Calculated properties

[mBEEF] Ba2AsH [P4/nmm, tetragonal]: computed band gap = 1.23 eV
[PBEsol] Pt3Pd [P63/mmc], (10-10) surface, 9.4 Å film: computed band gap = 0.00 eV
[LDA+U] BiVO3 [Pnma, orthorhombic], (1 0 0) face, slab thickness = 8.4 Å: computed band gap = 1.07 eV
[vdW-DF-cx] NiNbSi [Pnma, orthorhombic], (0 0 1) face, slab thickness = 10.5 Å: computed band gap = 0.00 eV
[HSE12s] thallium nitrite (TlNO2) [P3_121, trigonal], (10-10) face, slab thickness = 15.9 Å (remark: doubtful: the cells may differ in a second way, such as a distortion that only some of them made, so their differences needn't come from the stated change): computed band gap = 3.52 eV
[revM11] Ag3LaGa2O6 [C2/m]: computed band gap = 7.95 eV
[LDA] SrMg2Ir2, (100) film, about 11 Å thick (on the ordered crystal's own axes), with Rh for the outermost Ir: computed band gap = 0.00 eV
[HSE06] AlIn2NP2 [Imm2, orthorhombic]: computed band gap = 0.71 eV
[mBEEF] Nb5Ir4Pd [P4/mmm]: computed band gap = 0.00 eV
[OFR2] BiSc4Te2S [Pmmm, orthorhombic]: computed band gap = 0.00 eV
[HSE12s] NbNi [P4/mmm], (101) surface, 13.2 Å film: computed band gap = 0.00 eV
[SCAN+rVV10] CdAuKS2 [P2/c, monoclinic], (0 1 0) face, slab thickness = 10.7 Å: computed band gap = 2.49 eV
[HSE03+SOC] NiCo2Si3, slab model of the (11-20) surface, film thickness ~8 Å, {110}-oriented with respect to the parent cubic axes, Mn in place of the outermost Co: computed band gap = 0.00 eV
[HISS] Zn2AgLa [Pnma, orthorhombic], (1 0 0) face, slab thickness = 10.5 Å: computed band gap = 0.00 eV
[HISS+SOC] lanthanum titanium trioxide (LaTiO3) [C2/m, monoclinic], (1 0 0) face, slab thickness = 13.1 Å (remark: doubtful): computed band gap = 0.40 eV [measured: bulk LaTiO3 (perovskite): band gap = 0.2 eV (Mott insulator)]
[PBEsol+DMFT] molybdenum dioxide (MoO2), slab model of the (111) surface, thickness t ≈ 8 Å: computed band gap = 1.62 eV
[HSE06] GaIn4As5 [Cm, monoclinic]: computed band gap = 0.49 eV [measured: Ga0.2In0.8As (alloy, F-43m): band gap = 0.51 eV (film, 300 K, direct; epitaxial single crystal on (100) GaAs, n = 1e17-1e18 cm-3, electroreflectance)]
[HSE06+D3(BJ)] titanium disulfide (TiS2) [C2/m, monoclinic], 2D sheet, 4L: computed band gap = 0.59 eV [measured: TiS2 (P-3m1): band gap = 1.0 eV (film, 1 layer, ARPES)]
[HSE06] SnGe4SSe4 [R3m, rhombohedral]: computed band gap = 0.59 eV
[PBEsol] Li2FrAs [Pmmn, orthorhombic], (0 1 0) face, slab thickness = 17.6 Å: computed band gap = 0.52 eV
[LDA] AlZn3 [R-3m, rhombohedral], (11-20) face, slab thickness = 8.4 Å: computed band gap = 0.00 eV
[PBEsol] Rh4Ir [R-3m, rhombohedral], (10-11) face, slab thickness = 6.9 Å: computed band gap = 0.00 eV
[PBEsol+DMFT] AgIrMoW [Pmma, orthorhombic], (0 0 1) face, slab thickness = 9.8 Å: computed band gap = 0.00 eV
[HSE06] Al2ZnAu2 [Pmmn, orthorhombic]: computed band gap = 0.00 eV
[PBEsol] AgCrTi2 [P4/mmm, tetragonal]: computed band gap = 0.00 eV
[SOGGA] palladium trifluoride (PdF3) [P321, trigonal], (10-10) face, slab thickness = 15.6 Å: computed band gap = 0.00 eV
[PBEsol] AgYSSe [P2_1, monoclinic], (1 0 0) face, slab thickness = 12.5 Å: computed band gap = 1.60 eV
[LDA] Al4Rh3 [R-3m, rhombohedral], (10-11) face, slab thickness = 10.7 Å: computed band gap = 0.00 eV
[HSE06] Ge2Si [Cmc2_1, orthorhombic]: computed band gap = 0.82 eV
[r2SCAN0] InAl2Ga3Sb3As3 [P1, triclinic] (remark: doubtful): computed band gap = 1.43 eV
[MS-PBEl] TaAgSe2S [Cmc2_1, orthorhombic] (remark: doubtful: the gap is so narrow that the bands may be crossed or inverted): computed band gap = 0.13 eV
[HSE12s] CoRuY2 [Fm-3m, cubic], (1 1 0) face, slab thickness = 9.4 Å: computed band gap = 0.00 eV